GGA-PBE run on Pb₅S₄Se in Immm finished: volume = 27.7 Å³/atom
PET-OMAD-S (machine-learned potential) run on ScTaGe4 in F222 finished: volume = 16.5 Å³/atom
GGA-PBEsol run on LaYO3 in P3m1 finished: volume = 14.6 Å³/atom
rigid-ion Morse (force field) run on ZrTiO₄ (zirconium titanate) in P2/c finished: volume = 12.8 Å³/atom
PET-MAD-S 1.6+D3(BJ) (machine-learned potential) run on Li₃NbS₄ in P-43m finished: volume = 26.7 Å³/atom
MACE-MPA-0 (machine-learned potential) run on γ-lithium aluminate finished: volume = 10.9 Å³/atom; vs experimental value: volume 10.52 Å³/atom (diffraction)
GGA-PBE run on Ga3AlN4 in Pm finished: volume = 11.5 Å³/atom
GGA-PBEsol run on Cs₂SnBr₃I₃ in Fmm2 finished: volume = 39.5 Å³/atom
GGA-PBEsol run on Pd₂SeO in Fmmm finished: volume = 16.3 Å³/atom
GGA-PBEsol run on Si₃SnGe₂ in Cm finished: volume = 23.1 Å³/atom
GGA-PBE run on Pb₃C₂Ge in P3m1 finished: volume = 23.6 Å³/atom
MACE-MPA-0 (machine-learned potential) run on zinc rhodium oxide spinel finished: volume = 11.6 Å³/atom; vs experimental value: volume 11.12 Å³/atom (diffraction)